Computed values

| compound | space group | method | volume [Å³ per atom] | measured |
|---|---|---|---|---|
| Sn4As | R-3m | optB86b-vdW | 27.1 | - |
| VCoB3 | Cmcm | r2SCAN | 7.7 | volume 7.95 Å³/atom (diffraction) |
| Na7SBr2 | P4/mmm | r2SCAN+rVV10 | 34.0 | - |
| InSbO4 | Cmmm | r2SCAN+rVV10 | 12.2 | - |
| La4NiOs6Pt | R-3m | r2SCAN | 19.0 | - |
| LaSb$_{2}$Te$_{5}$ | P4/nmm, #129 | optB86b-vdW | 31.3 | - |
| PtIr$_{2}$TeSe$_{5}$ | Pnma, #62 | r2SCAN | 22.1 | - |
| KTlTi$_{2}$V$_{2}$O$_{10}$ | Pna2$_{1}$, #33 | r2SCAN+U | 15.2 | - |
| Mg$_{3}$Zn$_{3}$Mn$_{2}$Mo$_{7}$ON$_{14}$ | P3m1, #156 | r2SCAN | 9.8 | - |
| SrSi$_{2}$O$_{5}$ | Pnma, #62 | r2SCAN+rVV10 | 13.6 | - |
| Ag$_{6}$ZnSi | P-6m2, #187 | r2SCAN | 16.5 | - |
| ScZr$_{2}$N$_{2}$S$_{2}$ | R-3m, #166 | rev-vdW-DF2 | 15.6 | - |
| MgTi3N4 | Pm-3m | r2SCAN | 9.5 | - |
| Hg$_{4}$Ga$_{2}$Te$_{6}$IBr | Pm, #6 | r2SCAN+rVV10 | 34.4 | - |
| Ge$_{4}$TeSe$_{3}$ | R3m, #160 | r2SCAN+rVV10 | 24.5 | - |
| Sc3B3N | C2/m | PBEsol | 11.2 | - |